chalcopyrite CuGaTe2 (I-42d), -0.5% uniaxial strain along [110] | hybrid DFT (HSE06) | calculated minimum vertical band gap 1.339 eV | reciprocal of the direction-averaged inverse hole effective mass 0.196 m_e | E(ε) − E(0) 0.158 meV atom⁻¹ | uniaxial tensile stress (negative in compression) -0.366 GPa [experiment: CuGaTe2 (I-42d): band gap = 1.24 eV (300 K, p-type), hole mass = 0.65 m_e (powder, doped, 300 K, density-of-states mass from measured Seebeck and Hall data)]
anti-K2NiF4-type K4OBr2, +3% uniaxial strain along [110] | DFT-PBEsol | calculated minimum vertical band gap 0.997 eV
magnesium telluride (Fm-3m) | hybrid DFT (HSE06) | calculated minimum vertical band gap 3.063 eV | optical transition energy (median) 5.168 eV [experiment: MgTe (F-43m): band gap = 3.5 eV (quoted in the Experimental column of Table 1)]
C12H24N2Se2 (P-1) | evGW@r2SCAN | calculated minimum vertical band gap 4.704 eV
ZnInSnN3 (Cc) | vdW-DF-cx (remark: doubtful: the gap is so narrow that the bands may be crossed or inverted) | calculated minimum vertical band gap 0.135 eV
InS (P41212) | DD-RSH-CAM | calculated minimum vertical band gap 3.234 eV | optical transition energy (median) 5.790 eV [experiment: InS (β, orthorhombic): smallest direct gap = 2.58 eV]
Ag2PbSSe2 (Cmc21) | hybrid DFT (HSE06) (remark: doubtful: the gap is so narrow that the bands may be crossed or inverted) | calculated minimum vertical band gap 0.103 eV
ordered Sc0.875Al0.125N (Imm2), at 8 GPa | DFT-PBEsol | calculated minimum vertical band gap 1.263 eV
Pb2ZrSnO6 (Pmm2), +2% biaxial strain in the (001) plane | hybrid DFT (HSE06) | calculated minimum vertical band gap 3.873 eV | E(ε) − E(0) 9.825 meV atom⁻¹ | average of the two in-plane principal stresses (tension taken as positive) 5.420 GPa
Y3InS6 (Cmc21), -2.25% uniaxial strain along [100] | DFT (LDA) | calculated minimum vertical band gap 1.938 eV
C18H10S4 (P-1), at 4 GPa | GW (G0W0@r2SCAN) | calculated minimum vertical band gap 1.632 eV
ScIn3C3 (P63/mmc), on the lattice of ScGa3C3 | evGW0@r2SCAN | calculated minimum vertical band gap 1.352 eV